vdW-DF2 gives CuCrO2 (space group R-3m) a calculated minimum vertical gap between the valence and conduction bands of 1.74 eV. Experimentally, it has a smallest direct gap of 3.24 eV (powder, 295 K, diffuse reflectance).

HSEsol gives hexagonal Ce2O3 a calculated minimum vertical gap between the valence and conduction bands of 2.58 eV. Experimentally, Ce2O3 (P-3m1) has an optical gap of 2.4 eV (at an unstated temperature, on a single crystal).

r²SCAN0 predicts that Cd4As2I3 (space group Pa-3) has a calculated minimum vertical gap between the valence and conduction bands of 3.08 eV.

r²SCAN+rVV10 predicts that BaTi4O9 (space group Pmmn) has a calculated minimum vertical gap between the valence and conduction bands of 3.50 eV.

HSE06+D3 gives orthorhombic CaTa2O6 a calculated minimum vertical gap between the valence and conduction bands of 5.23 eV.

HSE06 with spin-orbit coupling predicts that monoclinic NiP2 (structure relaxed at the r²SCAN level) has a calculated minimum vertical gap between the valence and conduction bands of 1.49 eV. As measured, it has a band gap of 0.5 eV (monoclinic, polycrystal, thermal gap, extrapolated to 0 K, resistivity versus temperature).

HSE06+D3 predicts that Cr2O3 (space group R-3c) has a calculated minimum vertical gap between the valence and conduction bands of 4.62 eV. In the lab, Cr2O3 (corundum, R-3c) shows a smallest direct gap of 3.2 eV (film, 300 K, UV-Vis-IR absorption).

HSE predicts that beta-AgI (space group P6_3mc) has a calculated minimum vertical gap between the valence and conduction bands of 2.52 eV. In the lab, it shows a band gap of 2.8 eV (wurtzite, 300 K).

BEEF-vdW predicts that Sb2O5 (space group C2/c) has a calculated minimum vertical gap between the valence and conduction bands of 0.60 eV.

optB88-vdW predicts that K3SmGa3B12S12I (space group P6_322) (remark: 4f levels left out) has a calculated minimum vertical gap between the valence and conduction bands of 2.49 eV. As measured, it has an optical gap of 2.35 eV (diffuse reflectance).

AM05 predicts that β-PbF2 has a calculated minimum vertical gap between the valence and conduction bands of 4.55 eV. Measurements on PbF2 (Fm-3m) find a band gap of 5.0 eV (cubic).

QSGW predicts that antifluorite K2S (structure from r2SCAN with the rVV10 vdW correction) has a calculated minimum vertical gap between the valence and conduction bands of 5.60 eV.

r²SCAN gives CuAl2O4 (space group Fd-3m) a calculated minimum vertical gap between the valence and conduction bands of 0.45 eV.

r²SCANh predicts that SnGeS3 (space group P2_1/c) (structure from r2SCAN with the rVV10 vdW correction) has a calculated minimum vertical gap between the valence and conduction bands of 2.39 eV. Experimentally, SnGeS3 (P21/c) has a band gap of 2.23 eV.

HSE06+D3 gives BaMnF4 (space group Cmc2_1) a calculated minimum vertical gap between the valence and conduction bands of 5.26 eV.

HSE gives ZnAl2O4 spinel (structure relaxed at the r²SCAN level) a calculated minimum vertical gap between the valence and conduction bands of 5.99 eV.

SCAN gives orthorhombic PdS2 (space group Pbca) a calculated minimum vertical gap between the valence and conduction bands of 1.25 eV.

HSE06+D3 gives red bronze KMo3O9 (space group C2/m) a calculated minimum vertical gap between the valence and conduction bands of 1.14 eV.

HSE06+D3 gives CoTiO3 (space group R-3) (remark: D3 may have made this false) a calculated minimum vertical gap between the valence and conduction bands of 3.72 eV.

G0W0 from HSE06 predicts that HgSb4S8 (space group C2/c) (on the r2SCAN+rVV10 structure) has a calculated minimum vertical gap between the valence and conduction bands of 2.06 eV.

r²SCAN0 gives CdCl2-type NiI2 a calculated minimum vertical gap between the valence and conduction bands of 3.98 eV. Experimentally, NiI2 (P-3m1) has a band gap of 2.03 eV (film, 1 layer, 2 K, scanning tunnelling spectroscopy).

HISS gives Tl6SeI4 (space group P4/mnc) (structure from r2SCAN with the rVV10 vdW correction) a calculated minimum vertical gap between the valence and conduction bands of 2.03 eV. Measurements on it find a band gap of 1.86 eV.

TASK gives ZrSe3 (space group P21/m) (on the r2SCAN+rVV10 structure) a calculated minimum vertical gap between the valence and conduction bands of 1.26 eV.

B3LYP predicts that Bi4Si3O12 (space group I-43d) has a calculated minimum vertical gap between the valence and conduction bands of 5.75 eV. Experimentally, Bi4Si3O12 (I-43d) has an optical gap of 4.35 eV (single crystal, transmission cut-off wavelength).

LC-ωPBE gives K2Au2SnS4 (space group P-1) (structure from r2SCAN with the rVV10 vdW correction) a calculated minimum vertical gap between the valence and conduction bands of 7.84 eV.

B3LYP predicts that wolframite InTaO4 (structure relaxed at the r²SCAN level) has a calculated minimum vertical gap between the valence and conduction bands of 5.78 eV.

RPBE predicts that Na2CdGe2S6 (space group Cc) (remark: it relaxed far from the starting structure) has a calculated minimum vertical gap between the valence and conduction bands of 2.28 eV.

HSE06 with spin-orbit coupling gives wurtzite-stannite Cu2MgSiS4 (structure relaxed at the r²SCAN level) a calculated minimum vertical gap between the valence and conduction bands of 3.07 eV. In the lab, Cu2MgSiS4 (Pmn21) shows a band gap of 3.2 eV (orthorhombic).

LAK predicts that Na2SiO3 (space group Cmc2_1) has a calculated minimum vertical gap between the valence and conduction bands of 4.92 eV.

HSE predicts that Cs2W3O9(TeO3) (space group P6_3) has a calculated minimum vertical gap between the valence and conduction bands of 4.14 eV.

PBE+U gives Cu2CoSnS4 (space group I-42m) a calculated minimum vertical gap between the valence and conduction bands of 0.42 eV.

DD-r²SCANH with spin-orbit coupling gives P2Se5 (space group P2_1/c) (structure from r2SCAN with the rVV10 vdW correction) a calculated minimum vertical gap between the valence and conduction bands of 2.19 eV.